Crystal; Symmetry; System; Functional; Volume [Å^3/atom]; experimental value
Cd3Nb2O8; C2/m; -; r2SCAN; 14.3; -
InP; P63/mmc, no. 194; under 2 GPa; PBEsol; 20.2; InP (F-43m) at ambient pressure: volume 25.27 Å³/atom (diffraction)
KLi2Bi; Pmmn, no. 59; -; PBEsol; 28.2; -
YInO2S; P4mm, no. 99; -; LDA; 16.8; -
TaNb3Co4Si4; P-43m, no. 215; -; PBEsol; 14.4; -
CaCdAl8O14; C2; -0.75% uniaxial strain along [010]; PET-OMat-S (machine-learned potential); 12.6; -
MgMoN2; P63/mmc; +1% uniaxial strain along [0001]; PBEsol; 9.6; unstrained MgMoN2 (P63/mmc): volume 9.68 Å³/atom (298 K, diffraction)
SrCu2Sn2; C2/m, no. 12; -1% [001] uniaxial strain; r2SCAN+D3(BJ); 21.8; -
MgSnTe2; R-3m, no. 166; under 1 GPa; PET-OMAD-S (machine-learned potential); 27.8; -
CsKSb2SSe3; P1, no. 1; (001) in-plane biaxial strain of -1.5%; r2SCAN; 36.1; -
InGaZnO4; Imma, no. 74; -; r2SCAN; 11.5; -
NbZn2Ga; P4/mmm; -1.5% uniaxial strain along [100]; BEEF-vdW; 15.4; -